Crystal  Space group  Case  Method  Remark  Result  experiment
L12 AuCu3  Pm-3m  +3% uniaxial strain along [001], other dimensions held  r2SCAN  -  wavenumber of the lowest-lying optical phonon at the Brillouin zone centre (negative if imaginary) 98.64 cm⁻¹  -
RuNi2Sn  Fm-3m  -  PBE  -  heat of formation 0.09 eV/atom  -
TiMo₂Si₂C₅  #160  +1.5% uniaxial strain along [1-100]  SevenNet-0 (machine-learned potential)  -  E_strain 1.242 meV per atom; uniaxial stress (+ tensile, − compressive) 2.225 GPa  -
diamond cubic Si  -  -  PBE  without LO-TO splitting  highest phonon wavenumber at q = 0 (without LO–TO splitting) 508 cm⁻¹  highest zone-centre phonon = 520 cm⁻¹ (diamond cubic, single crystal, micro-Raman)
Pb₃ZrNb₂O₉  #99  -0.8% uniaxial strain along [001]  PBEsol  -  lattice parameter a 4.088 Å; c-axis length 12.20 Å; crystallographic density Dx 8.496 g/cm^3; mean nearest-neighbour (NN) spacing 2.142 Å; shortest O–X distance (X in the first shell) 1.954 Å; d_max from O to its first coordination shell 2.155 Å  -
AgTe₃  #229  -1.5% uniaxial strain along [111]  MACE-MPA-0 (machine-learned potential)  -  E_strain 0.627 meV per atom; uniaxial stress (+ tensile, − compressive) -0.454 GPa  -
Mo₂SSe₂Te  #156  -  rev-vdW-DF2  -  lattice parameter a 3.323 Å; c-axis length 13.12 Å; crystallographic density Dx 6.740 g/cm^3; mean nearest-neighbour (NN) spacing 2.535 Å  -
LaZn₂  #74  at 4 GPa  SevenNet-l3i5 (machine-learned potential)  -  volume per atom 21.1 Å³ per atom  LaZn2 (Imma) at ambient pressure: volume = 23.00 Å³/atom (diffraction)
SnSi₃  #156  -  PET-OMat-S (machine-learned potential)  -  wavenumber of the lowest-lying optical phonon at the Brillouin zone centre (negative if imaginary) 73.93 cm⁻¹  -
K2NaGaP2  Ibam  +3% uniaxial strain along [010]  PBE+D4  doubtful  mh* (harmonic average over directions) 0.514 m_0  -
RhCo₃Ni₄Al₈  #123  +2.25% shear strain between [110] and [001]  PBEsol  -  mean density of states in a window of roughly ±0.4 eV centred on EF 0.505 states/eV per atom  -
Sn₃GeSe₈  #10  -  PBE+D3(BJ)  -  shortest Ge–X distance (X in the first shell) 2.599 Å; d_max from Ge to its first coordination shell 2.631 Å  -